Simulation summary

orthorhombic potassium cyanide (001) (space group #59), 15.8 Å thick film / r²SCAN+rVV10 / ionization energy 6.69 eV
NiSe2 (nickel diselenide) (space group #141) / r2SCAN / density of states within about 0.4 eV of the Fermi level 0.431 states/eV per atom
Ti2HfMoC4 (010) (space group #12), 6.2 Å thick film / PBEsol / density of states within about 0.2 eV of the Fermi level 0.377 states/eV per atom
alpha-cristobalite aluminum phosphate / r2SCAN / volume 14.7 Å³/atom; vs observed: AlPO4 (P3121): volume 12.86 Å³/atom (diffraction)